Relaxed structures from a DFT study of Ti on Mo's site in MoS2 (R3m)

They can include metastable forms and reference structures, such as a clean host or a free molecule. Learned potentials proposed many of the starting structures, and made any amorphous part.

A periodic cell (Mo15S32Ti), relaxed in r2SCAN+rVV10:
48
Lattice="6.3508 -3.6667 -6.1949 0 7.3333 -6.1949 6.3508 3.6667 6.1949" pbc="T T T"
S 4.769 0.939 -7.754
S 7.942 0.939 -7.752
S 3.193 3.654 -7.758
S 6.355 3.665 -7.759
S 6.356 -1.792 -7.73
S 1.614 6.403 -7.733
S 11.097 6.403 -7.735
Mo 4.77 -0.882 -6.194
Mo 7.937 -0.882 -6.191
Mo 3.184 1.836 -6.196
Mo 6.354 1.846 -6.196
Mo 9.525 1.836 -6.193
Mo 1.613 4.564 -6.205
Mo 4.772 4.576 -6.204
Mo 7.936 4.577 -6.204
Mo 3.208 7.319 -6.197
Mo 9.5 7.318 -6.201
S 6.353 -1.794 -4.661
S 1.61 6.408 -4.67
S 11.098 6.409 -4.671
S 4.769 0.944 -4.635
S 7.939 0.947 -4.633
S 3.193 3.666 -4.644
S 6.354 3.676 -4.643
S 9.516 3.668 -4.643
S 4.78 6.411 -4.649
S 7.93 6.412 -4.649
S 4.781 -0.922 -1.557
S 7.928 -0.923 -1.559
S 3.166 7.321 -1.561
S 6.355 7.333 -1.553
S 3.168 1.836 -1.541
S 6.352 1.837 -1.545
S 9.54 1.836 -1.545
S 4.764 4.583 -1.547
S 7.944 4.583 -1.549
Mo 6.355 -0.003 -0.004
Mo 4.756 2.746 0.007
Mo 7.952 2.746 0.004
Mo 6.354 5.5 0.001
Mo 4.745 8.23 -0.01
S 3.166 1.835 1.547
S 6.356 1.835 1.55
S 9.542 1.834 1.544
S 6.355 7.346 1.54
S 4.765 4.59 1.556
S 7.946 4.589 1.553
Ti 6.353 3.661 6.186

A periodic cell (Mo15S32Ti, atomic moments summing to 1.7 μB), relaxed in r2SCAN+rVV10 with forces of up to 0.13 eV/Å left:
48
Lattice="6.3508 -3.6667 -6.1949 0 7.3333 -6.1949 6.3508 3.6667 6.1949" pbc="T T T"
S 4.767 0.931 -7.75
S 3.2 3.657 -7.763
S 6.353 3.67 -7.755
S 6.353 -1.799 -7.742
S 1.607 6.407 -7.74
S 11.102 6.41 -7.736
Mo 4.766 -0.893 -6.194
Mo 3.175 1.837 -6.198
Mo 6.356 1.841 -6.197
Mo 1.643 4.567 -6.198
Mo 4.769 4.583 -6.199
Mo 7.937 4.585 -6.2
Mo 11.067 4.562 -6.199
Mo 6.356 7.324 -6.196
S 6.354 -1.803 -4.651
S 1.608 6.405 -4.656
S 11.098 6.406 -4.661
S 4.766 0.936 -4.641
S 7.945 0.932 -4.64
S 3.2 3.659 -4.634
S 6.354 3.673 -4.642
S 9.508 3.659 -4.635
S 4.776 6.416 -4.64
S 7.928 6.413 -4.635
S 4.776 -0.919 -1.559
S 7.927 -0.922 -1.566
S 3.178 1.834 -1.555
S 9.535 1.832 -1.553
S 1.593 4.594 -1.557
S 4.768 4.587 -1.556
S 7.942 4.586 -1.557
S 3.157 7.323 -1.569
S 6.355 1.835 -1.547
S 6.354 7.349 -1.541
Ti 0.009 0.007 -0.005
Mo 3.207 0.004 -0.003
Mo 9.488 -0.004 -0.006
Mo 1.597 2.767 0.001
Mo 4.756 2.751 -0.002
Mo 7.955 2.752 -0.001
Mo 3.18 5.504 -0.004
Mo 6.356 5.507 -0.004
S 6.355 1.836 1.545
S 9.532 1.83 1.55
S 6.353 7.356 1.532
S 3.18 1.834 1.554
S 4.769 4.589 1.552
S 7.941 4.588 1.554

A periodic cell (Mo15S32Ti, charge +2), relaxed in r2SCAN+rVV10 with forces of up to 0.23 eV/Å left:
48
Lattice="6.3508 -3.6667 -6.1949 0 7.3333 -6.1949 6.3508 3.6667 6.1949" pbc="T T T"
S 3.207 3.653 -7.762
S 6.351 3.673 -7.752
S 9.497 3.652 -7.764
S 6.352 -1.786 -7.734
S 4.762 0.934 -7.744
S 7.943 0.932 -7.746
S 1.611 6.407 -7.732
S 11.095 6.409 -7.729
Mo 4.765 -0.895 -6.192
Mo 7.941 -0.897 -6.192
Mo 6.353 1.838 -6.194
Mo 1.663 4.559 -6.195
Mo 4.768 4.585 -6.198
Mo 7.935 4.586 -6.2
Mo 11.042 4.557 -6.198
Mo 6.353 7.323 -6.193
S 6.352 -1.803 -4.663
S 1.616 6.398 -4.666
S 11.086 6.397 -4.669
S 4.759 0.939 -4.644
S 7.947 0.938 -4.644
S 3.206 3.652 -4.633
S 6.353 3.675 -4.64
S 9.498 3.653 -4.636
S 4.782 6.419 -4.636
S 7.921 6.416 -4.634
S 4.783 -0.923 -1.562
S 7.918 -0.924 -1.567
S 3.171 1.829 -1.559
S 9.537 1.83 -1.559
S 4.768 4.587 -1.561
S 7.938 4.586 -1.561
S 6.353 1.84 -1.542
S 6.353 7.354 -1.531
Mo 3.22 -0.001 -0.009
Mo 9.476 -0.005 -0.012
Mo 4.737 2.749 -0.007
Mo 7.969 2.748 -0.007
Mo 3.193 5.5 -0.007
Mo 6.353 5.511 -0.01
Mo 9.509 5.499 -0.003
S 6.352 1.844 1.535
S 6.35 7.368 1.52
S 3.179 1.831 1.553
S 9.528 1.826 1.552
S 4.77 4.587 1.551
S 7.933 4.586 1.553
Ti 6.359 3.666 6.176

A periodic cell (Mo15S32Ti, charge -2), relaxed in r2SCAN+rVV10:
48
Lattice="6.3508 -3.6667 -6.1949 0 7.3333 -6.1949 6.3508 3.6667 6.1949" pbc="T T T"
S 6.352 3.665 -7.773
Mo 3.187 1.838 -6.215
Mo 6.351 1.837 -6.216
Mo 4.769 4.578 -6.216
Mo 7.934 4.579 -6.215
Mo 6.351 7.321 -6.213
S 6.351 -1.818 -4.653
S 4.767 0.926 -4.653
S 7.935 0.926 -4.653
S 3.187 3.663 -4.654
S 6.351 3.665 -4.658
S 9.516 3.663 -4.653
S 1.597 6.411 -4.66
S 4.77 6.409 -4.655
S 7.932 6.409 -4.654
S 11.105 6.41 -4.657
S 4.767 -0.921 -1.574
S 7.937 -0.921 -1.573
S 3.17 1.828 -1.563
S 6.351 1.828 -1.566
S 9.533 1.828 -1.562
S 1.584 4.587 -1.578
S 4.76 4.585 -1.568
S 7.941 4.585 -1.568
S 11.118 4.586 -1.578
S 3.169 7.333 -1.577
S 6.351 7.343 -1.563
S 9.534 7.332 -1.578
Mo 3.197 -0.005 -0.014
Mo 9.507 -0.005 -0.013
Mo 4.761 2.749 -0.017
Mo 7.941 2.749 -0.017
Mo 1.593 2.769 -0.014
Mo 11.109 2.769 -0.014
Mo 3.164 5.506 -0.019
Mo 6.351 5.504 -0.017
Mo 4.746 8.234 -0.014
Mo 7.956 8.233 -0.015
S 3.173 1.83 1.534
S 6.351 1.83 1.533
S 9.529 1.831 1.534
S 4.76 4.586 1.534
S 7.943 4.586 1.533
S 6.352 7.339 1.532
S 4.756 2.746 4.634
S 7.948 2.745 4.633
S 6.351 5.511 4.629
Ti 6.353 3.666 6.184

A periodic cell (Mo15S32Ti, charge -1, atomic moments summing to 0.9 μB), relaxed in r2SCAN+rVV10:
48
Lattice="6.3508 -3.6667 -6.1949 0 7.3333 -6.1949 6.3508 3.6667 6.1949" pbc="T T T"
S 4.768 0.933 -7.756
S 7.939 0.932 -7.753
S 3.188 3.662 -7.759
S 6.354 3.667 -7.759
S 6.354 -1.804 -7.735
S 1.605 6.409 -7.735
S 11.102 6.408 -7.735
Mo 4.766 -0.886 -6.193
Mo 7.941 -0.887 -6.191
Mo 3.185 1.839 -6.198
Mo 6.353 1.844 -6.198
Mo 9.521 1.839 -6.194
Mo 1.609 4.566 -6.199
Mo 4.771 4.579 -6.202
Mo 7.934 4.579 -6.201
Mo 11.096 4.566 -6.198
Ti 0.002 7.331 -6.195
Mo 3.204 7.323 -6.194
Mo 6.353 7.328 -6.197
Mo 9.502 7.324 -6.196
S 1.606 6.408 -4.656
S 11.099 6.409 -4.655
S 6.352 -1.802 -4.649
S 4.768 0.939 -4.636
S 7.936 0.939 -4.634
S 3.19 3.665 -4.641
S 6.352 3.672 -4.642
S 9.515 3.666 -4.638
S 4.776 6.41 -4.643
S 7.93 6.411 -4.643
S 4.775 -0.92 -1.557
S 7.932 -0.921 -1.557
S 7.942 4.585 -1.55
S 3.167 7.327 -1.561
S 3.169 1.834 -1.543
S 6.352 1.835 -1.547
S 9.537 1.833 -1.545
S 4.762 4.584 -1.548
S 6.352 7.339 -1.55
Mo 4.759 2.749 0.005
Mo 7.947 2.75 0.003
Mo 6.353 5.503 0.001
S 3.169 1.832 1.55
S 9.537 1.834 1.547
S 6.354 7.344 1.545
S 6.354 1.833 1.552
S 4.763 4.589 1.555
S 7.945 4.589 1.552

A periodic cell (Mo15S32Ti, charge +1, atomic moments summing to 0.8 μB), relaxed in r2SCAN+rVV10 with forces of up to 0.14 eV/Å left:
48
Lattice="6.3508 -3.6667 -6.1949 0 7.3333 -6.1949 6.3508 3.6667 6.1949" pbc="T T T"
S 3.201 3.653 -7.762
S 6.354 3.67 -7.755
S 6.354 -1.789 -7.732
S 4.767 0.937 -7.747
S 7.944 0.935 -7.748
S 1.612 6.403 -7.734
S 11.098 6.405 -7.731
Mo 4.771 -0.887 -6.191
Mo 7.941 -0.891 -6.19
Mo 6.355 1.844 -6.194
Mo 1.641 4.561 -6.201
Mo 4.768 4.581 -6.202
Mo 7.939 4.583 -6.203
Mo 11.067 4.558 -6.202
Mo 3.214 7.328 -6.2
Mo 6.355 7.327 -6.196
Mo 9.486 7.323 -6.203
S 6.354 -1.795 -4.658
S 1.611 6.404 -4.667
S 11.095 6.405 -4.672
S 4.766 0.945 -4.638
S 7.945 0.943 -4.638
S 3.2 3.661 -4.636
S 6.354 3.679 -4.643
S 9.508 3.662 -4.638
S 4.78 6.415 -4.643
S 7.926 6.413 -4.64
S 4.781 -0.921 -1.56
S 7.924 -0.923 -1.564
S 4.767 4.584 -1.553
S 7.943 4.583 -1.554
S 3.157 7.319 -1.568
S 3.172 1.833 -1.55
S 6.355 1.838 -1.542
S 9.539 1.833 -1.549
S 6.355 7.343 -1.543
Ti 0.008 -0.002 -0.009
Mo 4.749 2.747 0.001
Mo 7.961 2.748 0.002
Mo 3.184 5.503 -0.002
Mo 6.355 5.504 -0.003
Mo 9.523 5.502 -0.001
S 6.355 1.839 1.543
S 9.536 1.83 1.549
S 6.353 7.355 1.53
S 3.175 1.833 1.551
S 4.769 4.589 1.554
S 7.94 4.588 1.555

A periodic cell (Mo15S32Ti, charge +1, atomic moments summing to 2.6 μB), relaxed in r2SCAN+rVV10 with forces of up to 0.28 eV/Å left:
48
Lattice="6.3508 -3.6667 -6.1949 0 7.3333 -6.1949 6.3508 3.6667 6.1949" pbc="T T T"
S 4.764 0.939 -7.754
S 3.19 3.663 -7.751
S 6.354 3.668 -7.756
S 6.355 -1.8 -7.741
Mo 4.766 -0.874 -6.195
Mo 7.942 -0.874 -6.194
Mo 6.354 1.838 -6.196
Mo 1.611 4.569 -6.197
Mo 4.777 4.586 -6.197
Mo 7.932 4.585 -6.198
Mo 11.098 4.569 -6.198
Mo 3.213 7.31 -6.199
Mo 9.496 7.31 -6.201
S 6.353 -1.808 -4.652
S 4.762 0.942 -4.638
S 7.947 0.942 -4.637
S 3.189 3.665 -4.644
S 6.354 3.669 -4.638
S 9.52 3.665 -4.644
S 1.612 6.412 -4.65
S 4.783 6.413 -4.632
S 7.927 6.413 -4.633
S 11.095 6.411 -4.65
S 1.612 -0.918 -1.552
S 4.783 -0.922 -1.565
S 7.925 -0.922 -1.565
S 11.099 -0.918 -1.553
S 6.355 1.833 -1.559
S 1.594 4.605 -1.559
S 4.769 4.579 -1.559
S 7.94 4.58 -1.559
S 3.168 7.33 -1.557
S 6.355 7.333 -1.552
S 3.17 1.835 -1.546
S 9.538 1.835 -1.547
Mo 6.354 0.004 0
Mo 4.766 2.746 -0.004
Mo 7.944 2.746 -0.004
Mo 3.187 5.499 -0.003
Mo 6.354 5.506 -0.006
Mo 9.521 5.499 -0.004
S 3.175 1.834 1.544
S 9.535 1.834 1.543
S 6.353 7.338 1.543
S 6.355 1.836 1.556
S 4.771 4.581 1.554
S 7.937 4.581 1.554
Ti 6.353 3.663 6.188

A periodic cell (Mo31S64Ti, charge -2), relaxed in r2SCAN+rVV10 with forces of up to 0.10 eV/Å left:
96
Lattice="-12.7017 0 0 -6.3508 -11 0 -6.3508 -3.6667 12.3898" pbc="T T T"
Ti -6.352 -10.999 0.004
Mo -14.29 -8.249 0.003
Mo -11.113 -8.249 0.003
Mo -7.943 -8.231 0.004
Mo -4.759 -8.232 0.004
Mo -12.702 -5.498 0.003
Mo -9.514 -5.491 0.003
Mo -6.351 -5.493 0.003
Mo -3.187 -5.492 0.003
Mo -11.102 -2.76 0.004
Mo -7.935 -2.752 0.003
Mo -4.769 -2.752 0.003
Mo -1.601 -2.761 0.004
Mo -9.511 -0.003 0.004
Mo -6.351 -0.012 0.003
Mo -3.193 -0.004 0.005
S -15.881 -9.168 1.552
S -12.701 -9.169 1.552
S -9.522 -9.169 1.551
S -6.351 -9.158 1.556
S -14.292 -6.414 1.552
S -11.11 -6.414 1.552
S -7.937 -6.41 1.561
S -4.765 -6.41 1.56
S -12.702 -3.661 1.551
S -9.521 -3.666 1.561
S -6.351 -3.666 1.559
S -3.181 -3.667 1.56
S -11.109 -0.919 1.556
S -7.935 -0.92 1.56
S -4.767 -0.92 1.56
S -1.593 -0.919 1.556
S -19.052 -10.999 4.639
S -15.877 -10.999 4.64
S -12.701 -10.999 4.64
S -9.525 -10.999 4.639
S -17.464 -8.249 4.639
S -14.289 -8.249 4.639
S -11.113 -8.249 4.639
S -7.938 -8.249 4.639
S -15.877 -5.499 4.64
S -12.701 -5.499 4.639
S -9.526 -5.499 4.64
S -6.35 -5.499 4.641
S -14.289 -2.749 4.64
S -11.114 -2.749 4.64
S -7.938 -2.749 4.641
S -4.763 -2.749 4.641
Mo -19.053 -12.832 6.195
Mo -15.878 -12.832 6.195
Mo -12.702 -12.832 6.196
Mo -17.465 -10.082 6.195
Mo -14.29 -10.082 6.195
Mo -11.114 -10.082 6.195
Mo -7.939 -10.082 6.195
Mo -15.877 -7.332 6.195
Mo -12.702 -7.332 6.194
Mo -9.527 -7.332 6.195
Mo -6.351 -7.332 6.195
Mo -14.29 -4.582 6.195
Mo -11.114 -4.582 6.195
Mo -7.939 -4.582 6.196
Mo -4.763 -4.582 6.196
Mo -3.176 -1.832 6.195
S -19.053 -10.999 7.752
S -15.877 -10.999 7.752
S -12.702 -10.999 7.751
S -9.526 -10.999 7.752
S -17.465 -8.249 7.752
S -14.289 -8.249 7.75
S -11.114 -8.249 7.75
S -7.938 -8.249 7.752
S -15.877 -5.499 7.752
S -12.702 -5.5 7.75
S -9.527 -5.499 7.752
S -6.351 -5.499 7.753
S -14.29 -2.749 7.752
S -11.114 -2.749 7.752
S -7.938 -2.749 7.753
S -4.764 -2.749 7.753
S -22.232 -12.835 10.847
S -19.052 -12.836 10.845
S -15.871 -12.836 10.847
S -12.701 -12.826 10.844
S -20.643 -10.08 10.845
S -17.46 -10.08 10.844
S -14.286 -10.077 10.836
S -11.115 -10.078 10.837
S -19.052 -7.326 10.847
S -15.871 -7.332 10.836
S -12.702 -7.332 10.838
S -9.531 -7.333 10.838
S -17.459 -4.585 10.843
S -14.286 -4.586 10.838
S -11.116 -4.586 10.838
S -7.942 -4.585 10.845

A periodic cell (Mo31S64Ti, charge -1, atomic moments summing to 0.9 μB), relaxed in r2SCAN+rVV10:
96
Lattice="-12.7017 0 0 -6.3508 -11 0 -6.3508 -3.6667 12.3898" pbc="T T T"
Mo -14.292 -8.249 0.004
Mo -11.113 -8.249 0.004
Mo -7.943 -8.222 0.004
Mo -4.76 -8.221 0.004
Mo -12.702 -5.496 0.004
Mo -9.522 -5.495 0.003
Mo -6.351 -5.489 0.003
Mo -3.18 -5.495 0.003
Mo -11.094 -2.765 0.003
Mo -7.931 -2.752 0.003
Mo -4.77 -2.751 0.003
Mo -1.607 -2.765 0.003
Mo -9.501 -0.008 0.004
Mo -6.351 -0.002 0.003
Mo -3.2 -0.006 0.004
Ti -0.003 0 0.002
S -6.352 -9.145 1.544
S -11.099 -0.924 1.543
S -1.604 -0.924 1.545
S -15.883 -9.168 1.551
S -12.702 -9.166 1.556
S -9.522 -9.167 1.551
S -14.291 -6.413 1.556
S -11.112 -6.413 1.555
S -7.938 -6.401 1.56
S -4.764 -6.401 1.56
S -12.702 -3.659 1.551
S -9.515 -3.67 1.559
S -6.351 -3.664 1.561
S -3.187 -3.67 1.56
S -7.928 -0.922 1.559
S -4.774 -0.921 1.56
S -19.053 -10.998 4.638
S -15.877 -10.999 4.64
S -12.702 -10.999 4.642
S -9.526 -10.999 4.64
S -17.466 -8.247 4.64
S -14.29 -8.248 4.64
S -11.113 -8.248 4.641
S -7.938 -8.247 4.64
S -15.878 -5.497 4.642
S -12.702 -5.497 4.641
S -9.526 -5.497 4.642
S -6.351 -5.497 4.643
S -14.29 -2.747 4.64
S -11.113 -2.747 4.64
S -7.939 -2.748 4.643
S -4.763 -2.748 4.643
Mo -19.053 -12.831 6.194
Mo -15.877 -12.831 6.196
Mo -12.702 -12.831 6.198
Mo -9.527 -12.831 6.196
Mo -17.465 -10.081 6.193
Mo -14.29 -10.082 6.195
Mo -11.114 -10.082 6.195
Mo -7.939 -10.081 6.194
Mo -15.878 -7.331 6.195
Mo -12.702 -7.331 6.194
Mo -9.526 -7.331 6.195
Mo -6.351 -7.331 6.196
Mo -14.29 -4.581 6.195
Mo -11.114 -4.581 6.195
Mo -7.939 -4.581 6.198
Mo -4.763 -4.581 6.198
S -19.053 -10.998 7.749
S -14.289 -8.248 7.749
S -11.114 -8.248 7.749
S -12.702 -5.498 7.749
S -15.877 -10.997 7.75
S -12.702 -10.997 7.751
S -9.526 -10.997 7.75
S -17.465 -8.248 7.75
S -7.939 -8.248 7.75
S -15.877 -5.498 7.751
S -9.527 -5.498 7.751
S -6.351 -5.498 7.753
S -14.289 -2.748 7.75
S -11.114 -2.748 7.751
S -7.939 -2.748 7.754
S -4.763 -2.748 7.754
S -22.233 -12.834 10.847
S -19.053 -12.832 10.842
S -15.873 -12.833 10.847
S -20.642 -10.081 10.842
S -17.464 -10.08 10.842
S -14.288 -10.068 10.837
S -11.115 -10.068 10.838
S -19.053 -7.326 10.846
S -15.866 -7.336 10.837
S -12.701 -7.331 10.835
S -9.537 -7.336 10.837
S -14.279 -4.588 10.837
S -11.124 -4.588 10.837
S -12.702 -12.812 10.854
S -17.45 -4.59 10.854
S -7.955 -4.59 10.853

A periodic cell (Mo15S32Ti), relaxed in HSE06:
48
Lattice="6.3508 -3.6667 -6.1949 0 7.3333 -6.1949 6.3508 3.6667 6.1949" pbc="T T T"
S 6.355 -1.784 -7.705
S 4.767 0.945 -7.736
S 7.942 0.945 -7.735
S 3.193 3.656 -7.739
S 6.354 3.668 -7.739
S 9.515 3.655 -7.739
S 1.62 6.402 -7.71
S 4.786 6.411 -7.735
S 7.922 6.411 -7.736
S 11.089 6.402 -7.712
Mo 4.768 -0.874 -6.194
Mo 7.941 -0.874 -6.193
Mo 3.182 1.836 -6.195
Mo 6.355 1.847 -6.196
Mo 9.527 1.836 -6.194
Mo 1.612 4.559 -6.204
Mo 4.772 4.576 -6.202
Mo 7.937 4.577 -6.203
Mo 3.222 7.316 -6.198
Mo 9.488 7.317 -6.201
S 6.354 -1.788 -4.687
S 4.768 0.948 -4.652
S 7.941 0.949 -4.651
S 3.193 3.663 -4.661
S 6.355 3.676 -4.66
S 9.516 3.664 -4.661
S 1.617 6.405 -4.694
S 4.785 6.409 -4.664
S 7.925 6.41 -4.665
S 11.092 6.405 -4.695
S 3.167 1.835 -1.525
S 6.353 1.839 -1.528
S 9.54 1.836 -1.527
S 4.763 4.582 -1.53
S 7.944 4.583 -1.531
S 6.354 7.332 -1.536
Mo 6.355 0.001 -0.004
Mo 4.755 2.745 0.005
Mo 7.953 2.745 0.003
Mo 6.355 5.497 0
Mo 4.746 8.225 -0.009
Ti 6.354 10.988 -0.01
S 3.166 1.833 1.529
S 6.355 1.836 1.533
S 9.543 1.833 1.527
S 4.765 4.587 1.536
S 7.945 4.587 1.536
S 6.354 7.341 1.524

A periodic cell (Mo15S32Ti, charge -1, net moment 1 μB), relaxed in HSE06 with forces of up to 0.14 eV/Å left:
48
Lattice="6.3508 -3.6667 -6.1949 0 7.3333 -6.1949 6.3508 3.6667 6.1949" pbc="T T T"
S 6.354 -1.803 -7.716
S 4.768 0.934 -7.737
S 7.939 0.933 -7.734
S 3.188 3.663 -7.739
S 6.353 3.668 -7.74
S 9.517 3.661 -7.736
S 1.605 6.41 -7.716
S 4.774 6.415 -7.733
S 7.931 6.413 -7.733
S 11.101 6.409 -7.716
Mo 4.766 -0.887 -6.193
Mo 7.942 -0.888 -6.191
Mo 3.186 1.839 -6.198
Mo 6.353 1.843 -6.198
Mo 9.521 1.838 -6.194
Mo 1.609 4.566 -6.199
Mo 4.772 4.578 -6.202
Mo 7.935 4.578 -6.201
Mo 11.096 4.566 -6.198
Ti 0.002 7.33 -6.195
Mo 3.204 7.322 -6.194
Mo 6.354 7.327 -6.197
Mo 9.502 7.324 -6.196
S 6.352 -1.802 -4.668
S 4.768 0.939 -4.655
S 7.936 0.939 -4.653
S 3.19 3.665 -4.66
S 6.352 3.672 -4.661
S 9.515 3.666 -4.658
S 1.606 6.408 -4.675
S 4.776 6.41 -4.662
S 7.931 6.411 -4.662
S 11.099 6.409 -4.674
S 3.169 1.835 -1.524
S 6.352 1.835 -1.527
S 9.536 1.834 -1.526
S 4.762 4.585 -1.529
S 7.942 4.586 -1.531
S 6.352 7.339 -1.531
Mo 4.76 2.748 0.005
Mo 7.947 2.749 0.003
Mo 6.353 5.502 0.001
S 3.169 1.832 1.531
S 6.355 1.833 1.533
S 9.537 1.834 1.528
S 4.763 4.589 1.536
S 7.945 4.589 1.533
S 6.354 7.344 1.526

A periodic cell (Mo15S32Ti, charge -2), relaxed in HSE06 with forces of up to 0.13 eV/Å left:
48
Lattice="6.3508 -3.6667 -6.1949 0 7.3333 -6.1949 6.3508 3.6667 6.1949" pbc="T T T"
S 4.767 0.921 -7.754
S 3.183 3.666 -7.754
S 6.351 3.666 -7.754
S 6.351 -1.822 -7.742
S 1.597 6.412 -7.738
S 11.106 6.413 -7.737
Mo 3.188 1.838 -6.215
Mo 6.352 1.836 -6.216
Mo 4.77 4.578 -6.216
Mo 7.934 4.578 -6.215
Mo 6.352 7.32 -6.213
S 6.351 -1.818 -4.672
S 4.768 0.926 -4.672
S 7.935 0.926 -4.672
S 3.187 3.663 -4.673
S 6.351 3.665 -4.678
S 9.516 3.663 -4.672
S 1.597 6.411 -4.679
S 4.77 6.409 -4.674
S 7.932 6.409 -4.673
S 11.105 6.41 -4.676
S 4.766 -0.92 -1.554
S 7.936 -0.921 -1.553
S 1.584 4.588 -1.559
S 3.169 7.334 -1.558
S 3.169 1.829 -1.544
S 6.351 1.829 -1.547
S 9.532 1.829 -1.543
S 4.76 4.586 -1.549
S 7.941 4.586 -1.549
S 6.35 7.344 -1.544
Mo 3.197 -0.006 -0.014
Mo 9.507 -0.006 -0.013
Mo 4.761 2.748 -0.017
Mo 7.941 2.748 -0.017
Mo 1.594 2.768 -0.014
Mo 11.109 2.768 -0.014
Mo 3.165 5.505 -0.019
Mo 6.351 5.503 -0.017
Mo 4.747 8.233 -0.014
Mo 7.957 8.232 -0.015
S 3.173 1.83 1.515
S 6.351 1.83 1.514
S 9.529 1.831 1.515
S 4.76 4.586 1.514
S 7.943 4.586 1.514
S 6.352 7.339 1.513
Ti 6.353 3.665 6.184

A periodic cell (Mo15S32Ti, charge +2), relaxed in HSE06 with forces of up to 0.10 eV/Å left:
48
Lattice="6.3508 -3.6667 -6.1949 0 7.3333 -6.1949 6.3508 3.6667 6.1949" pbc="T T T"
S 3.217 3.647 -7.752
S 9.486 3.646 -7.754
S 6.351 -1.776 -7.714
S 4.761 0.94 -7.728
S 7.944 0.936 -7.729
S 6.35 3.673 -7.736
S 1.616 6.399 -7.704
S 4.786 6.411 -7.744
S 7.913 6.408 -7.75
S 11.089 6.402 -7.701
Mo 4.767 -0.883 -6.192
Mo 7.942 -0.89 -6.192
Mo 6.354 1.84 -6.194
Mo 1.689 4.542 -6.198
Mo 11.017 4.539 -6.201
Mo 4.769 4.587 -6.198
Mo 7.935 4.587 -6.199
Mo 6.354 7.322 -6.196
S 6.352 -1.787 -4.681
S 4.758 0.944 -4.66
S 7.948 0.941 -4.66
S 6.353 3.675 -4.658
S 1.619 6.394 -4.698
S 11.083 6.395 -4.704
S 3.214 3.648 -4.644
S 9.489 3.648 -4.647
S 4.787 6.416 -4.65
S 7.915 6.412 -4.647
S 3.171 1.828 -1.541
S 6.352 1.84 -1.525
S 9.536 1.828 -1.54
S 4.77 4.586 -1.543
S 7.935 4.585 -1.542
S 6.353 7.364 -1.51
Ti 0.008 0.013 -0.015
Mo 3.233 0 -0.007
Mo 9.461 -0.006 -0.01
Mo 4.735 2.748 -0.005
Mo 7.972 2.747 -0.005
Mo 3.196 5.499 -0.005
Mo 6.354 5.516 -0.007
Mo 9.507 5.499 -0.002
S 3.176 1.829 1.536
S 6.352 1.843 1.517
S 9.531 1.824 1.533
S 4.772 4.586 1.534
S 7.932 4.585 1.536
S 6.35 7.373 1.499

A periodic cell (Mo15S32Ti, charge +1, net moment 1 μB), relaxed in HSE06 with forces of up to 0.12 eV/Å left:
48
Lattice="6.3508 -3.6667 -6.1949 0 7.3333 -6.1949 6.3508 3.6667 6.1949" pbc="T T T"
S 7.915 6.406 -7.751
S 6.353 -1.786 -7.711
S 4.767 0.948 -7.734
S 7.944 0.942 -7.734
S 3.204 3.653 -7.748
S 6.353 3.67 -7.737
S 9.503 3.652 -7.749
S 1.617 6.403 -7.715
S 4.787 6.411 -7.741
S 11.09 6.404 -7.711
Mo 4.774 -0.864 -6.193
Mo 7.944 -0.874 -6.193
Mo 3.174 1.836 -6.195
Mo 6.358 1.846 -6.194
Mo 11.063 4.542 -6.203
Mo 1.65 4.555 -6.202
Mo 4.77 4.581 -6.2
Mo 7.937 4.583 -6.201
Mo 3.23 7.322 -6.2
Mo 9.459 7.312 -6.203
S 6.353 -1.793 -4.681
S 4.766 0.95 -4.651
S 7.946 0.945 -4.651
S 6.354 3.676 -4.658
S 1.616 6.402 -4.688
S 4.787 6.412 -4.657
S 11.088 6.403 -4.695
S 3.203 3.658 -4.648
S 9.504 3.659 -4.649
S 7.917 6.406 -4.648
S 3.173 1.836 -1.529
S 6.355 1.838 -1.532
S 9.54 1.831 -1.524
S 4.768 4.585 -1.535
S 7.943 4.584 -1.537
S 6.353 7.343 -1.526
Mo 6.359 -0.001 -0.004
Mo 4.757 2.747 0.001
Mo 7.955 2.749 0.001
Mo 3.182 5.505 0
Mo 6.357 5.502 -0.001
S 3.174 1.834 1.528
S 6.356 1.836 1.532
S 9.539 1.826 1.523
S 4.769 4.587 1.537
S 7.942 4.586 1.539
S 6.352 7.351 1.515
Ti 6.358 3.664 6.185

A periodic cell (Mo15S32Ti, net moment 2 μB), relaxed in HSE06 with forces of up to 0.11 eV/Å left:
48
Lattice="6.3508 -3.6667 -6.1949 0 7.3333 -6.1949 6.3508 3.6667 6.1949" pbc="T T T"
S 9.5 3.652 -7.75
S 6.351 -1.792 -7.723
S 4.767 0.938 -7.735
S 7.942 0.929 -7.734
S 3.206 3.655 -7.749
S 6.353 3.67 -7.737
S 1.611 6.403 -7.717
S 4.776 6.415 -7.738
S 7.921 6.41 -7.746
S 11.1 6.408 -7.71
Mo 4.768 -0.88 -6.195
Mo 3.178 1.837 -6.197
Mo 6.357 1.843 -6.196
Mo 11.053 4.548 -6.201
Mo 1.656 4.555 -6.199
Mo 4.771 4.583 -6.199
Mo 7.938 4.583 -6.199
Mo 6.354 7.325 -6.197
Mo 9.473 7.326 -6.201
S 6.351 -1.796 -4.671
S 4.767 0.939 -4.656
S 7.944 0.93 -4.656
S 6.354 3.672 -4.659
S 1.612 6.4 -4.68
S 4.777 6.415 -4.656
S 7.923 6.41 -4.651
S 11.098 6.404 -4.689
S 3.206 3.656 -4.647
S 9.502 3.654 -4.647
S 3.179 1.837 -1.538
S 6.355 1.836 -1.531
S 9.535 1.834 -1.53
S 4.767 4.587 -1.537
S 7.942 4.588 -1.538
S 6.354 7.35 -1.52
Ti 0.016 0.014 -0.006
Mo 3.216 0.011 -0.003
Mo 1.6 2.769 0
Mo 4.761 2.753 -0.001
Mo 7.952 2.754 -0.001
Mo 3.178 5.502 -0.002
Mo 6.356 5.503 -0.002
S 3.18 1.836 1.536
S 6.356 1.835 1.529
S 9.534 1.831 1.527
S 4.768 4.588 1.535
S 7.942 4.588 1.536
S 6.353 7.354 1.512
